crystal	space group	system	method	remark	result	lab value
In2Ga3AlP6	P3m1	-	GFN1-xTB (tight binding)	-	lowest zone-center optical phonon frequency (negative if imaginary) 37.30 cm⁻¹	-
B2 ruthenium aluminide	Pm-3m	-2.4% biaxial strain in the (001) plane	WC	-	electronic DOS in a window of about ±0.2 eV centered on the Fermi energy 0.736 states/eV per atom; Fermi velocity averaged over the Fermi surface 5.828 10⁵ m/s	-
demicheleite-(Br) (bismuth sulfobromide)	-	-	PET-OMAD-S+D3(BJ) (machine-learned potential)	-	atomic volume 24.9 Å3/atom	volume = 26.00 Å³/atom (diffraction)
tantalum pentoxide	Cmmm	+2% biaxial strain in the (100) plane	HSE06@PBE	-	theoretical band gap E_g 3.97 eV	unstrained Ta2O5 (phase not stated): band gap = 4.0 eV
HfSSe	-	sheet, +1% biaxial strain in its plane	DFT-r2SCAN	-	strain energy per atom 2.187 meV/atom; avg. in-plane σ_2D (tension > 0) 0.945 N/m	-
Ta2NbCN2	Pm	-	PET-OMat-S (machine-learned potential)	-	lowest zone-center optical phonon frequency (negative if imaginary) 143.0 cm⁻¹	-
Ga7AlP3As5	Cm	+1.6% biaxial strain in the (001) plane	DFT-PBEsol	-	lattice constant a 13.30 Å; b-axis lattice constant 4.009 Å; c-axis length 13.53 Å; crystallographic density D_x 4.606 g/cc; mean nearest-neighbour (NN) spacing 2.408 Å; shortest As nearest-neighbour distance 2.431 Å	-
Au4AgPdSn2	R3m	-	PET-OMat-S (machine-learned potential)	-	atomic volume 19.1 Å3/atom	-
ordered W0.5Mo0.5O3	-	isolated sheet, -2.4% uniaxial strain along a shortest lattice vector	DFT-PBE	-	in-plane lateral strain 0.602 %	-
ordered W0.5Mo0.5Te2	P-6m2	-0.5% biaxial strain in the (0001) plane	rev-vdW-DF2	-	strain along the (0001) plane normal 0.238 %	-
MgCdZn4O6	Cm	-	DFT-r2SCAN	-	shortest Cd nearest-neighbour distance 2.152 Å; longest Cd–X distance (X = first-shell neighbor) 2.186 Å	-
hexagonal close-packed zirconium	-	-	DFT-PBEsol	without LO-TO splitting	highest phonon wavenumber at q = 0 (without LO–TO splitting) 157 cm⁻¹	-
ZrSnSe4	P-4m2	at 2 GPa	DFT-PBE	-	lattice constant a 4.603 Å; c-axis length 7.068 Å; crystallographic density D_x 5.830 g/cc; mean nearest-neighbour (NN) spacing 2.671 Å; shortest Sn nearest-neighbour distance 2.716 Å; longest Sn–X distance (X = first-shell neighbor) 2.716 Å	-
CuSnO2	-	sheet, +1.5% biaxial strain in its plane	DFT-PBEsol	-	work function φ 5.35 eV	-
Hf2ZrS4Se2	-	sheet, +3.2% uniaxial strain along a shortest lattice vector	DFT-r2SCAN	-	theoretical band gap E_g 1.45 eV	-
Nb4IrCu3	P4/mmm	-	DFT-r2SCAN	doubtful: it includes the strain energy of another functional's geometry	enthalpy of formation -0.10 eV/atom	-
WTi3Si4	Pmm2	-4.5% uniaxial strain along [001]	PET-MAD-S 1.6 (machine-learned potential)	-	atomic volume 14.6 Å3/atom	-
L12 NiAu3	-	-	PET-OMat-S (machine-learned potential)	-	atomic volume 16.2 Å3/atom	-
CaCdGeP2	P63mc	-	SevenNet-l3i5 (machine-learned potential)	-	elastic stiffness constant C44 9.64 GPa; isotropic Poisson ratio (VRH) 0.347; longitudinal wave velocity of the polycrystalline aggregate 3.847 km s⁻¹; aggregate shear-wave velocity V_S 1.863 km s⁻¹; θ_D from elastic constants 216.6 K	-
sodium hexafluorophosphate	R-3	-	DFT-PBEsol	-	Voigt–Reuss–Hill shear modulus 9.11 GPa; Hill Young's modulus E_H 20.69 GPa; elastic stiffness constant C11 19.25 GPa; elastic stiffness constant C12 -2.89 GPa; elastic stiffness constant C13 9.15 GPa	-
ordered ZrSe0.5Te1.5	P3m1	-1.2% uniaxial strain along [1-100]	rVV10	-	electronic DOS in a window of about ±0.4 eV centered on the Fermi energy 0.430 states/eV per atom; strain energy per atom 0.917 meV/atom; uniaxial stress (tension positive) -0.820 GPa	-
Hf2AgCd	P4mm	+3% biaxial strain in the (001) plane	PW91	-	atomic volume 21.2 Å3/atom	-
cubic lithium bismuthide	-	-1.5% uniaxial strain along [111]	DFT-PBEsol	-	atomic volume 18.1 Å3/atom	-
SrFeSnBi	I4/mmm	-	DFT-PBEsol	-	electronic DOS in a window of about ±0.2 eV centered on the Fermi energy 1.066 states/eV per atom; maximum local spin moment 2.265 μ_B	-
Sc3In3GaN7	R3m	+2.25% biaxial strain in the (0001) plane	DFT-PBEsol	-	conduction-band effective mass 0.29 m_e	-
Li2PdP2O7	Imma	-	DFT-PBE	-	atomic volume 13.0 Å3/atom	volume = 11.42 Å³/atom (diffraction)
1T-TiSe2	P-3m1	-	HSE03	-	theoretical band gap E_g 0.00 eV	band gap = 0.07 eV
SnWO5	Cm	+0.75% biaxial strain in the (001) plane	DFT-PBEsol	doubtful	hole eff. mass (directional harmonic avg.) 5.619 m_e	-
ordered LaI1.5Br1.5	P-6	-	DFT-HSE06	-	theoretical band gap E_g 3.78 eV	-
ordered In0.5Al1.5S3	Cm	-	DFT (LDA)	doubtful: it includes the strain energy of another functional's geometry	enthalpy of formation -1.07 eV/atom	-
ScBN2	P-6m2	-	optB88-vdW	-	theoretical band gap E_g 0.00 eV	-
TaNb2VO10	Pm	at 4.5 GPa	DFT-PBE	-	theoretical band gap E_g 1.03 eV	-